Computed values

CsHgScF6 (space group P312, no. 149) by r2SCAN meta-GGA -> volume per atom 21 A^3/atom
Mo4ZnGaC2 (space group P-6m2, no. 187) by r2SCAN meta-GGA -> volume per atom 13 A^3/atom
TiAuSi2 (space group Cmcm, no. 63) by r2SCAN meta-GGA -> volume per atom 16 A^3/atom
CoNiP (space group P4/nmm, no. 129) by r2SCAN meta-GGA -> volume per atom 11 A^3/atom
Ag2ZnF5 (space group Cmcm, no. 63) by r2SCAN meta-GGA -> volume per atom 15 A^3/atom
K4Cu3O6 (space group C2/m, no. 12) by r2SCAN meta-GGA -> volume per atom 16 A^3/atom
BaCa2Au (space group Immm, no. 71) by r2SCAN meta-GGA -> volume per atom 37 A^3/atom
K2Tl3OsO6 (space group C2/m, no. 12) by r2SCAN meta-GGA -> volume per atom 17 A^3/atom
BaSrSn2Bi (space group Imm2) by r2SCAN+rVV10 -> volume per atom 37 A^3/atom
MnTa6C3S6 (space group C2/m) by r2SCAN meta-GGA -> volume per atom 16 A^3/atom
Cs2NiPu3O12 (space group R-3m, no. 166) by r2SCAN meta-GGA -> volume per atom 17 A^3/atom
Ca2Ag3In5 (space group Cmc21) by r2SCAN meta-GGA -> volume per atom 24 A^3/atom
Sr2AuIn2 (space group C2/m) by r2SCAN meta-GGA -> volume per atom 30 A^3/atom
Rh3Sn2 (space group P-3m1, no. 164) by r2SCAN meta-GGA -> volume per atom 18 A^3/atom
SrAgIn5 (space group P4/mmm, no. 123) by r2SCAN meta-GGA -> volume per atom 26 A^3/atom
CaTiAs2 (space group R-3m, no. 166) by r2SCAN meta-GGA -> volume per atom 21 A^3/atom
MgZnAl (space group Imma, no. 74) by r2SCAN meta-GGA -> volume per atom 17 A^3/atom
Bi2O3 (space group P-3m1, no. 164) by r2SCAN meta-GGA -> volume per atom 15 A^3/atom; vs experiment: Bi2O3 (P-421c): volume = 16.88 Å³/atom (diffraction)
BaCu2Sb3 (space group I4/mmm, no. 139) by r2SCAN+rVV10 -> volume per atom 25 A^3/atom
CsTcCoP2 (space group I-4m2, no. 119) by r2SCAN meta-GGA -> volume per atom 22 A^3/atom
CaNi9Zn2 (space group P4/mbm) by r2SCAN meta-GGA -> volume per atom 12 A^3/atom
Rb2SrV4O12 (space group P4/nbm, no. 125) by r2SCAN meta-GGA -> volume per atom 18 A^3/atom
C8H34Al2N6O16P4 (space group P-1) by r2SCAN+rVV10 -> volume per atom 9 A^3/atom
NiMn2V3(PO4)6 (space group R3, no. 146) by r2SCAN+U -> volume per atom 12 A^3/atom
type-V clathrate Si (space group P63/mmc, no. 194) by r2SCAN meta-GGA -> volume per atom 23 A^3/atom; vs experiment: Si (Fd-3m): volume = 20.02 Å³/atom (300 K, diffraction)
Fe7Zn (space group Fm-3m, no. 225) by r2SCAN meta-GGA -> volume per atom 12 A^3/atom
VMn3Co4 (space group I4/mmm, no. 139) by r2SCAN meta-GGA -> volume per atom 12 A^3/atom
Tl5FeCl8 (space group F-43m, no. 216) by r2SCAN+U+rVV10 -> volume per atom 35 A^3/atom
YCrTaO6 (space group P-31c, no. 163) by r2SCAN+U -> volume per atom 12 A^3/atom
K3AgCd2F9 (space group P-3m1) by r2SCAN meta-GGA -> volume per atom 17 A^3/atom
CsCe2AgSe4 (space group Cmcm) by r2SCAN+rVV10 -> volume per atom 30 A^3/atom
Ba4Ga3Sn (space group Pmm2) by r2SCAN meta-GGA -> volume per atom 37 A^3/atom